DFT results

Y2AlSi2 [Immm, orthorhombic] (-1% biaxial strain in the (001) plane) was studied in r²SCAN, where its lattice constant a equals 4.036 Å, its lattice constant b equals 5.653 Å, its lattice constant c equals 8.801 Å, its density equals 4.316 g/cm³, its mean distance to the nearest neighbour equals 2.668 Å and its shortest distance from Si to its first shell of neighbours equals 2.385 Å. When Y2AlSi2 (Immm) is measured, a = 4.05, b = 5.748, c = 8.663 Å (diffraction, on the paper's own axes). Within r²SCAN, zinc-blende CdSe [F-43m] (-0.8% uniaxial strain along [111]) is found to have a lattice constant a of 6.132 Å, a density of 5.513 g/cm³, a mean distance to the nearest neighbour of 2.653 Å, a shortest distance from Se to its first shell of neighbours of 2.653 Å, a longest distance from Se to its first shell of neighbours of 2.656 Å and a mean transverse strain of 0.248 %. Experiment gives unstrained CdSe (zincblende, F-43m) a density of 5.74 g/cm³ (300 K). Experiment gives unstrained CdSe (β (cubic), F-43m) a = 6.05 Å. Hg4Zn2S3Se3 [P3m1] (-2.25% biaxial strain in the (0001) plane) was studied in r²SCAN, where its lattice constant a equals 4.038 Å, its lattice constant c equals 21.03 Å, its density equals 7.082 g/cm³, its mean distance to the nearest neighbour equals 2.480 Å, its shortest distance from S to its first shell of neighbours equals 2.310 Å and its longest distance from S to its first shell of neighbours equals 2.551 Å. VRh [Cmmm, orthorhombic] (+3% biaxial strain in the (100) plane) was studied in r²SCAN, where its lattice constant a equals 5.587 Å, its lattice constant b equals 6.893 Å, its lattice constant c equals 2.872 Å, its density equals 9.241 g/cm³, its mean distance to the nearest neighbour equals 2.485 Å and its shortest distance from V to its first shell of neighbours equals 2.321 Å. LuGaTe3 [Cmc21, orthorhombic] was studied in r2SCAN+D3(BJ), where its lattice constant a equals 4.217 Å, its lattice constant b equals 22.30 Å, its lattice constant c equals 6.999 Å, its density equals 6.332 g/cm³, its mean distance to the nearest neighbour equals 2.689 Å and its mean distance from Lu to its 6 nearest neighbours equals 3.006 Å. Within r²SCAN, half-Heusler LiMgAs is found to have a lattice constant a of 6.155 Å, a density of 3.024 g/cm³, a mean distance to the nearest neighbour of 2.665 Å and a mean distance from Mg to its 4 nearest neighbours of 2.665 Å. When it is measured, a = 6.222 Å (antifluorite type). Sn6Si3Ge [R3m, rhombohedral] was studied in r²SCAN, where its lattice constant a equals 4.347 Å, its lattice constant c equals 53.29 Å, its density equals 4.965 g/cm³, its mean distance to the nearest neighbour equals 2.591 Å, its shortest distance from Si to its first shell of neighbours equals 2.406 Å and its longest distance from Si to its first shell of neighbours equals 2.644 Å. MgCdO2 [R3m] (+2.4% biaxial strain in the (0001) plane) was studied in r²SCAN, where its lattice constant a equals 3.454 Å, its lattice constant c equals 16.77 Å, its density equals 4.853 g/cm³, its mean distance to the nearest neighbour equals 2.035 Å, its shortest distance from O to its first shell of neighbours equals 1.947 Å and its longest distance from O to its first shell of neighbours equals 2.215 Å.